Simulation summary

| formula | space group | case | method | remark | result | measured |
|---|---|---|---|---|---|---|
| CdSnTe2 | #99 | - | optB88-vdW | - | formation energy from the elements -0.08 eV/atom | - |
| V2Te3 | #148 | - | DFT-HSE06 | - | highest spin moment of any atom 2.411 Bohr magnetons | - |
| LiMg2Ga | #225 | - | vdW-DF-C09 | - | density of states within about 0.2 eV of the Fermi energy 0.265 states/eV per atom; ⟨vF⟩ 6.908 10⁵ m/s; polycrystalline shear modulus in the Voigt-Reuss-Hill approximation 24.09 GPa; VRH Young's modulus 60.45 GPa; second-order elastic constant C11 55.90 GPa; second-order elastic constant C12 33.60 GPa | - |
| geikielite (MgTiO3) | R-3 | at 10 GPa | DFT-r2SCAN | - | lowest zone-center optical phonon frequency (negative if imaginary) 242.7 cm⁻¹ | - |
| W2Si | #72 | - | DFT-r2SCAN | - | formation energy from the elements -0.14 eV/atom | - |
| HZO (HfZrO4) | #88 | - | DFT-PBE | - | energy per atom referenced to the P4/mmm structure -30.91 meV atom⁻¹ | - |
| ScPb2NbO6 | Pmm2 | +1.5% shear strain between [010] and [001] | WC | doubtful: the cells may differ in a second way, such as a distortion that only some of them made, so their differences needn't come from the stated change | calculated bandgap energy 2.35 eV | unstrained ScPb2NbO6 (alloy, Pm-3m): band gap = 3.2 eV (optical absorption edge) |
| cassiterite (tin dioxide) | - | - | HSEsol | - | calculated smallest valence-to-conduction band gap at the same k-point 2.671 eV | band gap = 3.7 eV (rutile, 0 K) |
| NbWMo2S8 | #156 | (0001) in-plane biaxial strain of -1% | PBE+D3(BJ) | - | density of states within about 0.4 eV of the Fermi energy 0.187 states/eV per atom; energy difference ΔE with respect to the unstrained lattice 3.416 meV atom⁻¹; ⟨σ∥⟩ (tension positive) -2.920 GPa | - |
| InAl2N3 | Cmc21 | - | DFT-PBEsol | - | calculated bandgap energy 1.50 eV | - |
| Ge2Sb2Se2Te3 | #8 | - | DFT-HSE06 | - | calculated bandgap energy 0.00 eV | - |
| B1 vanadium carbide | - | - | revPBE | - | V/N 9.1 Å³ per atom | volume = 9.14 Å³/atom (diffraction) |
| RbBiO3 | #221 | - | PW91 | - | lowest zone-center optical phonon frequency (negative if imaginary) 103.4 cm⁻¹ | - |
| PdNi7Ge4Si4 | Pm | +1.5% biaxial strain in the (001) plane | DFT-PBE | - | maximum distance from Si to its first-shell neighbors 2.682 Å; strain perpendicular to the (001) plane -1.610 % | - |
| SnSi3Ge4 | P-43m | - | PET-OMat-S (machine-learned potential) | without LO-TO splitting | highest optical phonon frequency at Γ 374 cm⁻¹ | - |
| TiSnS2Se2 | - | nanosheet, in the HfSnS2Se2 lattice | DFT-PBE | - | density of states within about 0.2 eV of the Fermi energy 0.206 states/eV per atom | - |